Simulation summary

formula; symmetry; system; functional; remark; E_form [eV atom⁻¹]; experimental value
CdSnSi2O6; C2/c; -; r²SCAN+D3(BJ); doubtful: it includes the strain energy of another functional's geometry; -2.36; -
Li4Zn4As3P; P-43m; -; MACE-MPA-0 (machine-learned potential); -; -0.53; -
BiSbBr6; C2; -; vdW-DF-cx; -; -0.95; -
Sb2STe2; C2/m; 2D form, 1 layer; r²SCAN+D3(BJ); doubtful: it includes the strain energy of another functional's geometry; -0.12; -
Ti3CoNi2GeSi2; Pm; -; MACE-MPA-0 (machine-learned potential); -; -0.75; -
CdZnSnO4; Pmma; -; GGA-PBEsol; -; -1.50; -
Ti2VC3; Immm; -; GGA-PBE; doubtful: it includes the strain energy of another functional's geometry; -0.74; -
Ti3CN2; Immm; -; PET-MAD-S 1.6 (machine-learned potential); -; -1.72; -
KO3Cl phase II; -; -; r²SCAN; -; -0.83; KO3Cl (monoclinic, P21/m): formation enthalpy = -93.5 kcal/mol, or -0.8109 eV/atom (298 K)
3R-copper indium oxide; -; -; SevenNet-0 (machine-learned potential); -; -1.18; -
FeNiAs4; R-3m; -; DFT-LDA; doubtful: it includes the strain energy of another functional's geometry; -0.06; -
CaBaHfZrO6; Pm; -; r²SCAN; -; -3.63; -
TlGaTeSe; Ima2; -; SevenNet-l3i5 (machine-learned potential); -; -0.48; -
α-trisilicon tetranitride; -; -; MACE-MPA-0+D3(BJ) (machine-learned potential); -; -1.28; formation enthalpy = -828.7 kJ/mol, or -1.227 eV/atom (powder, 298.15 K, fluorine combustion calorimetry)
ordered Si2.5Ge1.5C; I-4m2; -; rev-vdW-DF2; doubtful: it includes the strain energy of another functional's geometry; 0.32; -
Mg4ZnCd2O7; Cm; -; SevenNet-l3i5 (machine-learned potential); -; -1.96; -
In2AlGaAsSb3; Amm2; -; GGA-PBEsol; -; -0.10; -
Zr8C3N5; Cmm2; -; GGA-PBEsol; doubtful: it includes the strain energy of another functional's geometry; -1.62; -
MnP-type NiSi; Pnma; -; GGA-PBEsol; doubtful: it includes the strain energy of another functional's geometry; -0.58; formation enthalpy = -89.6 kJ/mol, or -0.464 eV/atom (298 K)
MoGaSi; P3212; -; RPBE; doubtful: it includes the strain energy of another functional's geometry; -0.25; -
Rb4HCl3; P4/mmm; -; PET-MAD-S 1.6 (machine-learned potential); -; -1.73; -
B2 TiZn; -; -; GGA-PBEsol; -; -0.21; -
zinc-blende ZnSe; F-43m; -; GGA-PBE; -; -0.66; formation enthalpy = -163.2 kJ/mol (zincblende, 300 K)
ordered In0.6Ga0.4As; Cm; -; PBE+D3(BJ); doubtful: it includes the strain energy of another functional's geometry; -0.22; -
HgZnSeTe; R3m; -; GGA-PBE; -; -0.34; -
CuOsO3; R-3c; -; WC; doubtful: it includes the strain energy of another functional's geometry; -0.77; -
In2Al5GaAs5N3; Pm; -; PET-MAD-S 1.6 (machine-learned potential); -; -0.49; -
CsKH2F4; I422; -; SevenNet-0 (machine-learned potential); -; -2.26; -
AuIn; P4/mmm; -; PET-OMAD-S (machine-learned potential); -; -0.11; AuIn (phase not stated): formation enthalpy = -10.8 kcal/mol (298.15 K)
Ta3Nb4VC2N6; Cm; -; r²SCAN+SOC; doubtful: it includes the strain energy of another functional's geometry; -1.07; -
Ti2ZrRuO8; Immm; -; GGA-PBE; -; -2.55; -
HfZr2GeO8; P2/m; -; GGA-PBEsol; -; -3.06; -